Be$_{3}$HgS$_{3}$Se (R3m) by DFT (r2SCAN) → lowest optical phonon at the zone centre (negative if imaginary) 35.77 cm⁻¹, mean electronic relative permittivity 5.934, long-wavelength refractive index (mean over directions) 2.436
ordered AgIn$_{0.5}$Al$_{0.5}$SSe (P1) by HISS → mean electron mass 0.19 m_e
CoNi$_{2}$Zn$_{3}$Zr$_{3}$ (P$\bar{6}$2m) by PBEsol+SOC → net moment 0.00 μB/atom
CaNPt (P4$_{2}$/mmc), +4.5% (110) biaxial strain, out-of-plane dimension fixed by DFT (r2SCAN) → mean distance to the nearest neighbour 2.179 Å, shortest distance from N to its first shell of neighbours 1.933 Å, longest distance from N to its first shell of neighbours 1.933 Å
AgF$_{4}$H$_{2}$K (I422) by DFT (PBEsol) → energy of formation -1.78 eV/atom
tetragonal HfO$_{2}$, (110) in-plane biaxial strain of +3% by DFT (r2SCAN) → strain normal to the (110) plane -1.219 %
AlLa$_{3}$S (Pm$\bar{3}$m), lattice parameters set to La$_{3}$ScS values by hybrid DFT (HSE06) → lowest optical phonon at the zone centre (negative if imaginary) -51.01 cm⁻¹
AgCuSiTe$_{4}$Zn (I$\bar{4}$) by DFT (PBEsol) → shear modulus (Hill average) 21.16 GPa, Young's modulus (Hill average) 56.20 GPa, highest zone-centre vibration of the computed cell 337.4 cm⁻¹, energy of mixing from Cu2ZnSiTe4 and Ag2ZnSiTe4 in the I-42m structure 2.636 meV/atom, Poisson's ratio (Hill average) 0.328, longitudinal speed of sound in a polycrystal 3.758 km/s
GeMgN$_{2}$ (I$\bar{4}$2d) by DFT (PBEsol) → hole mass (harmonic mean over directions) 0.532 m_e, shear modulus (Hill average) 78.63 GPa, Young's modulus (Hill average) 201.9 GPa, elastic constant C11 243.9 GPa, elastic constant C12 100.1 GPa
PdPt (P$\bar{6}$m2) by hybrid DFT (HSE06) (remark: doubtful: it includes the strain energy of another functional's geometry) → energy relative to the CuPt type structure 55.05 meV/atom
ordered GaP$_{0.5}$As$_{0.5}$ (Pmn2$_{1}$) by HISS → calculated smallest direct gap 2.331 eV; vs expt.: GaP0.5As0.5 (alloy, F-43m): smallest direct gap = 2.04 eV (polycrystal, 1e+17 carriers per cm³, 300 K, electroreflectance)
ordered InAs$_{0.25}$Sb$_{0.75}$ (Pmm2), (001) in-plane biaxial strain of -1% by PET-OMat-S (machine-learned potential) → lowest optical phonon at the zone centre (negative if imaginary) 30.72 cm⁻¹
ordered PbGeS$_{0.5}$Te$_{1.5}$ (R3m) by LC-ωPBE → calculated band gap 4.22 eV
In2CS (I-42d) by PET-OMat-S+D3(BJ) (machine-learned potential) → bulk modulus 79 GPa
ordered GaP$_{0.4}$As$_{0.4}$Sb$_{0.2}$ (Imm2) by DFT (PBEsol) → bulk modulus 70 GPa
Rb2Pd3Se4 (Fmmm) by SevenNet-l3i5 (machine-learned potential) → lowest optical phonon at the zone centre (negative if imaginary) 36.99 cm⁻¹
Cu$_{4}$ScTiZr$_{6}$ (I4mm), (001) in-plane biaxial strain of +1.2% by DFT (PBEsol) → density of states within about 0.4 eV of the Fermi level 0.758 states/eV per atom, energy relative to the unstrained cell 2.111 meV/atom, mean in-plane stress, positive in tension 1.563 GPa
IrMn$_{3}$Rh$_{2}$Sn$_{3}$Ti$_{3}$ (Imm2) by optB88-vdW (remark: doubtful: it includes the strain energy of another functional's geometry) → energy of formation -0.43 eV/atom
Cd$_{3}$PbSe$_{6}$Zn$_{2}$ (Cm) by r2SCAN+SOC → volume 27.1 Å³/atom
C$_{5}$N$_{4}$ (R3c) by rVV10 → energy of formation 0.58 eV/atom
ErPdCu4 (F-43m) by DFT (PBEsol) → density 10.43 g/cm³, mean distance to the nearest neighbour 2.589 Å, lattice constant a 6.953 Å, mean distance from the Pd site to its 16 nearest neighbours 2.913 Å
Ag$_{2}$PbS$_{4}$Sr (I$\bar{4}$2m), +1.5% [100] uniaxial strain by TM → density of states within about 0.2 eV of the Fermi level 0.572 states/eV per atom
FeAl (Pm-3m) by SevenNet-0 (machine-learned potential) → volume 11.8 Å³/atom; vs expt.: volume = 12.32 Å³/atom (diffraction)
HfK$_{2}$SeSnTe$_{3}$ (Pm) by DFT (r2SCAN) (remark: doubtful) → mean electron mass 0.54 m_e